{"formula": "quartz (silicon(IV) oxide)", "sg": "P3_121", "xc": "GGA-PBEsol", "average ε_∞": 2.481, "static refractive index n(0) averaged over directions": 1.575, "Δn (n_e − n_o)": 0.010, "observed": "electronic permittivity = 2.4 (α-quartz), refractive index = 1.544 (quartz, at 589 nm, birefringent), size of the birefringence = 0.009 (quartz, amethyst quartz)"}
{"formula": "monoclinic MoW2TaSi8", "sg": "P2/m", "case": "neutral boron interstitial (B_i), 24-atom cell, μ_i = μ_i(pure element)", "xc": "MACE-MPA-0 (machine-learned potential)", "defect formation enthalpy ΔH_f [eV]": 1.52}
{"formula": "MoB", "sg": "I41/amd", "case": "(110) surface, 6.6 Å film", "xc": "GGA-PBE", "surface formation energy [J m⁻²]": 2.62}
{"formula": "Al8Te4SeS3", "case": "neutral vacant aluminum site (VAl) (site 3 of 4) in a sheet, 32-atom supercell", "xc": "MS2", "remark": "doubtful", "theoretical width of the largest electronic gap close to E_F [eV]": 0.633}
{"formula": "monoclinic Ga2InP2As", "sg": "Cm", "xc": "GGA-PBEsol", "conduction-band effective mass [m_0]": 0.06}
{"formula": "tetragonal TiBrCl", "sg": "P4/nmm", "case": "(100) face, thickness t = 11.5 Å", "xc": "HSE", "total magnetic moment per atom [Bohr magnetons per atom]": 0.67}
{"formula": "rhombohedral CdAsSe3", "sg": "R-3", "xc": "r2SCAN+D3(BJ)", "hole effective mass (harmonic mean over directions) [m_0]": 0.929, "Voigt–Reuss–Hill shear modulus [GPa]": 15.80, "Hill-averaged Young's modulus [GPa]": 39.88, "C11 [GPa]": 80.44, "C12 [GPa]": 28.31, "C13 [GPa]": 10.33}
{"formula": "chalcopyrite CGSe", "case": "(110) face, thickness t = 8.0 Å", "xc": "GGA-PBE", "CBM depth below vacuum [eV]": 4.13, "observed": "CuGaSe2 (I-42d): electron affinity = 4 eV"}
{"formula": "tetragonal disodium molybdate (Na2MoO4)", "sg": "I4_1/amd", "xc": "HSE06@PBE", "theoretical width of the largest electronic gap close to E_F [eV]": 6.300, "theoretical E_gap (HOMO-LUMO) [eV]": 6.300, "observed": "Na2MoO4 (Fd-3m): optical gap = 4.57 eV (absorption edge from [F(R)hv]^2 plot, UV-Vis diffuse reflectance)"}
{"formula": "trigonal GaIn2N3", "sg": "P3m1", "xc": "HSE", "theoretical width of the largest electronic gap close to E_F [eV]": 0.949, "theoretical E_gap (HOMO-LUMO) [eV]": 0.949}
{"formula": "orthorhombic GeSc2Se2Te2", "sg": "Imm2", "xc": "optB88-vdW", "theoretical electronic band gap [eV]": 0.43}
{"formula": "monoclinic Pt2TiZrSi4", "sg": "Pm", "case": "gold replacing platinum (AuPt) (site 1 of 2), 25% Au substitution", "xc": "r²SCAN", "electronic density of states near the Fermi level (within about 0.4 eV) [states/eV per atom]": 0.364}
{"formula": "trigonal CSi5", "sg": "P3m1", "xc": "r²SCAN", "electronic density of states near the Fermi level (within about 0.4 eV) [states/eV per atom]": 0.080}
{"formula": "tetragonal Li2Cs2BrCl3", "sg": "P-4m2", "xc": "PET-OMat-S (machine-learned potential)", "mean atomic volume [Å3/atom]": 31.0}
{"formula": "Ti2GeSi3", "sg": "P2/c", "xc": "GGA-PBE", "electronic density of states near the Fermi level (within about 0.4 eV) [states/eV per atom]": 0.356}
{"formula": "orthorhombic AlCuMn2", "sg": "Pmmm", "case": "(110) face, thickness t = 6.4 Å", "xc": "GGA-PBEsol", "electronic density of states near the Fermi level (within about 0.2 eV) [states/eV per atom]": 0.863, "spin polarisation of the electronic states near the Fermi level [%]": -39.67, "highest spin moment of any atom [μ_B]": 3.262}
{"formula": "monoclinic ZnMg2O3", "sg": "C2/m", "case": "(001) face, thickness t = 17.0 Å", "xc": "PET-OMAD-S (machine-learned potential)", "surface formation energy [J m⁻²]": 1.40}
{"formula": "VC", "sg": "Immm", "xc": "WC", "electronic density of states near the Fermi level (within about 0.4 eV) [states/eV per atom]": 0.541}
{"formula": "monoclinic SnGeCSi9", "sg": "Cm", "xc": "GGA-PBE", "electronic density of states near the Fermi level (within about 0.4 eV) [states/eV per atom]": 0.121}
{"formula": "hexagonal ReZrSi", "sg": "P-62m", "case": "(10-10) face, thickness t = 18.0 Å", "xc": "GGA-PBEsol", "electronic density of states near the Fermi level (within about 0.2 eV) [states/eV per atom]": 0.455}
{"formula": "HfSnSSe3", "sg": "P3m1", "xc": "PBE0", "theoretical width of the largest electronic gap close to E_F [eV]": 1.723, "theoretical E_gap (HOMO-LUMO) [eV]": 1.723}
{"formula": "TiNbAl6", "sg": "C2/m", "case": "neutral Al vacancy (next to 8 Al, 2 Nb and 2 Ti), 24-atom cell", "xc": "GGA-PBE", "electronic density of states near the Fermi level (within about 0.4 eV) [states/eV per atom]": 0.497}
{"formula": "WMoSeTe3", "sg": "P3m1", "xc": "HSE06@PBE", "theoretical width of the largest electronic gap close to E_F [eV]": 1.101, "theoretical E_gap (HOMO-LUMO) [eV]": 1.101}
{"formula": "orthorhombic Ti3TaSi4", "sg": "Pmmm", "xc": "LDA", "remark": "doubtful: it includes the strain energy of another functional's geometry", "formation enthalpy [eV per atom]": -0.54}
{"formula": "orthorhombic Al3InCu2", "sg": "Fmm2", "case": "(110) face, thickness t = 6.5 Å", "xc": "GGA-PBEsol", "remark": "doubtful", "electronic density of states near the Fermi level (within about 0.2 eV) [states/eV per atom]": 0.305}
{"formula": "delafossite CoPdO2", "sg": "R-3m", "xc": "r²SCAN", "theoretical electronic band gap [eV]": 0.00, "observed": "band gap = 0 eV (a metal, no gap)"}
{"formula": "cubic B4PN3", "sg": "P-43m", "xc": "GGA-PBEsol", "conduction-band effective mass [m_0]": 0.34}
{"formula": "tetragonal SnCs2Br2I4", "sg": "I4/mmm", "case": "(101) face, thickness t = 6.8 Å", "xc": "GGA-PBE", "surface formation energy [J m⁻²]": 0.04}
{"formula": "PdNbY", "case": "(110) film, ≈9 Å thick, Pd → Au substitution at the outermost Pd sites", "xc": "vdW-DF-cx", "theoretical electronic band gap [eV]": 0.00}
{"formula": "CdI2-type vanadium(IV) telluride", "case": "sheet, layer count 1", "xc": "LDA", "work function [eV]": 4.73, "observed": "VTe2 (P-3m1): work function = 4.7 eV (film, 1 layer, (001) face, 300 K, synchrotron photoemission)"}
{"formula": "γ-copper monobromide", "sg": "F-43m", "xc": "r²SCAN", "longitudinal wave velocity of the polycrystalline aggregate [km s⁻¹]": 3.506, "shear sound speed (polycrystalline) [km s⁻¹]": 1.470, "elastic-constant Debye temperature T_D [K]": 175.1, "observed": "longitudinal speed of sound = 3.33 km/s (single crystal, low temperature, resonant Brillouin scattering), Debye temperature = 207 K (300 K)"}
{"formula": "PdCo2", "case": "(110) film, approximately 7 Å thick, {100} in cubic notation", "xc": "GGA-PBE", "electronic density of states near the Fermi level (within about 0.2 eV) [states/eV per atom]": 1.061, "spin polarisation of the electronic states near the Fermi level [%]": -69.17, "highest spin moment of any atom [μ_B]": 1.943}